Au<sub>3</sub>AlRh<sub>2</sub>S<sub>6</sub> (#12) | r2SCAN | low-frequency dielectric constant 11
Si<sub>2</sub>Se<sub>3</sub>O (#5) | PBEsol | polycrystalline shear wave velocity 2.322 km/s | θ<sub>D</sub> from elastic constants 267.4 K
Hf2CuB2 (hafnium copper boride) (Cmmm, no. 65) | PBEsol | mean atomic volume 12 Å³/atom
HfTaPt4 (Pmmm) | PET-OMat-S (machine-learned potential) | mean atomic volume 17 Å³/atom
Ba<sub>2</sub>Cu<sub>2</sub>O<sub>3</sub> (#12) | rev-vdW-DF2 | conduction-band effective mass 0.86 m_e
CoAgSn<sub>2</sub> (#164) | r2SCAN | 300 K lattice-scattering resistivity in the basal plane 10.65 micro-ohm cm | phonon-limited electrical resistivity ρ<sub>c</sub> at room temperature 60.95 micro-ohm cm | electron-phonon mass enhancement parameter λ 0.415 | mean free path of electrons at room temperature 7.417 nm
Ca3LaFe4C4 (I4mm), -1.5% biaxial strain in the (100) plane, other dimensions held | r2SCAN | lowest optical phonon frequency at Γ (imaginary shown as negative) 88.16 1/cm
strontium hexafluorotitanate (#166) | SOGGA | low-frequency dielectric constant 19
Sc<sub>3</sub>MgO (#221) | SevenNet-l3i5 (machine-learned potential) | bulk elastic modulus 101 GPa
D03 Mn<sub>3</sub>Ga (#225) | HSE12s (remark: not the ground state) | magnetization M 3.3 μB per atom; vs observed: Mn3Ga (cubic D0_3, Fm-3m): saturation moment per atom = 0.133 μB (film, 300 K, on V-buffered MgO, possible atomic disorder)
In<sub>3</sub>AlAs<sub>2</sub>Sb<sub>2</sub> (#156), uniaxially strained by +2% along [0001] | r2SCAN | mean transverse normal strain -0.424 %
Al2LaInSi (I4mm) | PBEsol | electrical resistivity at 300 K 33 micro-ohm cm
dihafnium sulfide (#164) | HSE06 | electronic density of states near the Fermi level (within about 0.4 eV) 0.228 states/eV per atom
Pt<sub>3</sub>Ir<sub>3</sub>GeSi<sub>2</sub> (#189) | r2SCAN | theoretical bandgap energy 0.0 eV
CdBi<sub>2</sub>HfO<sub>6</sub> (#146), lattice parameters set to MgBi<sub>2</sub>HfO<sub>6</sub> values | HSE06 | theoretical minimum direct band gap 4.325 eV
Ca3Be2Cu2As4 (P-3m1) | PBEsol | bulk elastic modulus 73 GPa
Ta<sub>2</sub>SiGe<sub>3</sub> (#156) | optB88-vdW (remark: without LO-TO splitting) | highest optical phonon frequency at Γ 370 1/cm
Ba2NiSbO6 (Fm-3m) | PBEsol | formation energy -1.9 eV/atom
B<sub>4</sub>N<sub>2</sub>AsP (#6), under 4.5 GPa pressure | r2SCAN+rVV10 | electronic density of states near the Fermi level (within about 0.2 eV) 0.017 states/eV per atom
Mg<sub>2</sub>NiAg<sub>3</sub> (#166), lattice parameters set to Mg<sub>2</sub>NiCu<sub>3</sub> values | HSE06 | lowest optical phonon frequency at Γ (imaginary shown as negative) -97.62 1/cm
SrZnP (#12) | HSE06 | mean atomic volume 24 Å³/atom
Al<sub>5</sub>P<sub>2</sub>As<sub>2</sub>Bi (#160), under biaxial strain of -1.5% in the (0001) plane | optB88-vdW | theoretical bandgap energy 0.0 eV
HgGeSb<sub>2</sub> (#166) | LDA | mean atomic volume 24 Å³/atom
InAlPAs (#160), under biaxial strain of +1% in the (0001) plane | DSH | theoretical bandgap energy 2.0 eV
NbNiPd (#107) | HSE06 | mean atomic volume 14 Å³/atom
scheelite-type calcium molybdate (#88), +3% biaxial (110) strain at constant perpendicular cell length | r2SCAN | low-frequency dielectric constant 12; vs observed: unstrained CaMoO4 (scheelite, tetragonal, I41/a): static permittivity = 10.79 (ceramic, microwave dielectric measurement)
CsKBi<sub>2</sub>O<sub>5</sub> (#1) | WC | formation energy -1.2 eV/atom
Cs<sub>2</sub>PbS<sub>2</sub>O<sub>8</sub> (#166) | HSE06+BSE | ground-state direct-exciton binding energy 1.186 eV | energy of the first bright exciton 4.800 eV | index of refraction at 589 nm (excitons included) 1.844
ScAl5N6 (P31m) | PET-OMAD-S+D3(BJ) (machine-learned potential) | mean atomic volume 11 Å³/atom
CsSrBiBr6 (P312), +0.8% biaxial strain in the (11-20) plane | r2SCAN | a-axis length 7.751 Å | unit-cell edge length c 7.947 Å | mass density 3.682 g/cc | mean nearest-neighbour distance 2.986 Å | smallest first-neighbour distance of strontium 3.051 Å | first-shell Sr bond distance (max.) 3.055 Å
CaPdAuAg (#119) | rev-vdW-DF2 | electronic density of states near the Fermi level (within about 0.2 eV) 0.266 states/eV per atom | ⟨v<sub>F</sub>⟩ 8.673 10⁵ m/s
Mg<sub>2</sub>NiN<sub>2</sub> (#12), under biaxial strain of +1.5% in the (001) plane | PBEsol | theoretical bandgap energy 0.0 eV